First-principles data

* cubic ScHfIrCo (space group #216), -1% (110) biaxial strain: GGA-PBEsol calculated energy gap 0.00 eV
* LaIrPb2 (space group Cmcm): HSE06 electronic density of states near the Fermi level (within about 0.2 eV) 0.402 states/eV per atom
* monoclinic Pb3ZrTiSnO9 (space group #8): GGA-PBEsol electron effective mass m* 0.36 m₀
* orthorhombic WCu6Ti5 (space group #65): vdW-DF2 (remark: doubtful: it includes the strain energy of another functional's geometry) formation energy 0.07 eV/atom
* trigonal Na3LaAs2 (space group #164): r²SCAN photon energy at which the absorption coefficient reaches 10 μm⁻¹ 1.941 eV, R(589 nm) 41.98 %, real part of the complex refractive index at 589 nm 4.414, extinction coefficient κ (λ = 589 nm) 1.058, real part of the complex refractive index at 193 nm 0.973, extinction coefficient κ (λ = 193 nm) 1.797
* cubic FeSi (space group #221), -1% uniaxial strain parallel to [001]: GGA-PBEsol average volume per atom 10.1 A^3/atom
* tetragonal PbZn4S5 (space group #139): PET-OMat-S (machine-learned potential) (remark: without LO-TO splitting) top zone-centre optical mode 304 1/cm
* tetragonal RuNi2Pt2Pd (space group #123), -2% (001) biaxial strain: GGA-PBEsol a-axis lattice constant 2.637 Å, unit cell dimension c 11.19 Å, D_calc 15.26 g/cm^3, avg. NN distance rNN 2.612 Å, d_min(Ru–first shell) 2.637 Å, longest Ru–X distance (X = first-shell neighbor) 2.695 Å
* cubic Na3ScF6 (space group #225): LDA formation energy -3.31 eV/atom
* tetragonal Ta3TiO8 (space group #121): r²SCAN a-axis lattice constant 4.975 Å, unit cell dimension c 10.28 Å, D_calc 9.383 g/cm^3, avg. NN distance rNN 1.978 Å
* monoclinic Ba2Hg2PBiO (space group #8): GGA-PBEsol (remark: doubtful: the cells may differ in a second way, such as a distortion that only some of them made, so their differences needn't come from the stated change) formation energy -0.96 eV/atom
* trigonal Ba3SrGe2O6 (space group #164), +2% (10-10) biaxial strain: GGA-PBEsol hole effective mass (harmonic mean over directions) 0.946 m₀, E_strained − E_unstrained 4.014 meV/atom, ⟨σ∥⟩ (tension positive) 1.878 GPa
* trigonal TiSTe (space group #156): HSE06+D3(BJ) calculated energy gap 0.00 eV
* monoclinic U2CoS5 (space group #15), +3% (001) biaxial strain: GGA-PBEsol net magnetization 0.60 μB/atom
* triclinic C20H28Se4 (space group #2): TM hole effective mass (harmonic mean over directions) 1.262 m₀
* cubic K4Ta3NbO12 (space group #229), +1% (111) biaxial strain: r²SCAN E_strained − E_unstrained 2.742 meV/atom, ⟨σ∥⟩ (tension positive) 3.684 GPa
* TaNi3 (space group Pmmn), -2% uniaxial strain along [100]: GGA-PBEsol calculated energy gap 0.00 eV
* monoclinic CoNiSn2 (space group #11): GGA-PBEsol average volume per atom 16.0 A^3/atom
* Y2O3 (space group Pbcn): GGA-PBEsol average volume per atom 13.8 A^3/atom [measured: Y2O3 (Ia-3): volume = 15.07 Å³/atom (298 K, diffraction)]
* Cu3SbSe4 (space group I-42m): PET-OMat-S (machine-learned potential) formation energy -0.18 eV/atom [measured: formation enthalpy = -178 kJ/mol (at 298 K, by electromotive force measurements)]
* RbMg4Bi3 (space group P4/mmm): HSE06 D_calc 5.103 g/cm^3, avg. NN distance rNN 3.062 Å, a-axis lattice constant 4.795 Å, unit cell dimension c 11.46 Å, d_avg (Bi site to first-shell neighbours) 2.972 Å
* orthorhombic CoNiAl3 (space group #44), -1% (100) biaxial strain: GGA-PBEsol electronic density of states near the Fermi level (within about 0.2 eV) 0.589 states/eV per atom, E_strained − E_unstrained 2.222 meV/atom, ⟨σ∥⟩ (tension positive) -2.686 GPa
* tetragonal Zn4NiAgGa2 (space group #123): HSE06 electronic density of states near the Fermi level (within about 0.2 eV) 0.245 states/eV per atom
* RhCo7 (space group Fm-3m), +4.5% biaxial strain in the (001) plane: r²SCAN electronic density of states near the Fermi level (within about 0.2 eV) 0.785 states/eV per atom, electron spin polarization in an energy window around EF -67.70 %, max. atomic spin moment ms 2.033 Bohr magnetons
* monoclinic C4Br2F6Te (space group #15), P = 1.5 GPa: rVV10 (remark: doubtful) electron effective mass m* 3.71 m₀
* TaWRh4Ni2 (space group P1): HSE06 (remark: doubtful: it includes the strain energy of another functional's geometry) energy per atom referenced to the Amm2 atomic arrangement 5.253 meV/atom
* triclinic AgCu2MnSe4 (space group #1): GGA-PBEsol net magnetization 0.26 μB/atom
* orthorhombic W2Ru5Al (space group #38), lattice fixed to that of W2Ru5Co: PET-OMat-S (machine-learned potential) incompressibility 314 GPa
* cubic VNi5 (space group #216): SevenNet-l3i5 (machine-learned potential) lowest Γ-point phonon frequency excluding acoustic modes (imaginary reported as negative) -85.54 1/cm
* tetragonal Mn3AuN (space group #115): r²SCAN (remark: doubtful: it includes the strain energy of another functional's geometry) formation energy -0.37 eV/atom
* cubic Be4RuGe (space group #216): r²SCAN D_calc 6.095 g/cm^3, avg. NN distance rNN 2.281 Å, a-axis lattice constant 6.114 Å, mean bond length between the Ru site and its 16 nearest neighbours 2.562 Å
* trigonal CdZn7S5Se3 (space group #156): r²SCAN0 calculated energy gap 3.37 eV